MACE-MPA-0 (machine-learned potential) predicts that TiPt2Pd [P4mm] has a volume of 15 Å³/atom. PBEsol predicts that SiO2 [Ima2] (at p = 8 GPa) has a volume of 12 Å³/atom. Experimentally, SiO2 (P3121) at ambient pressure has a volume of 12.58 Å³/atom (diffraction).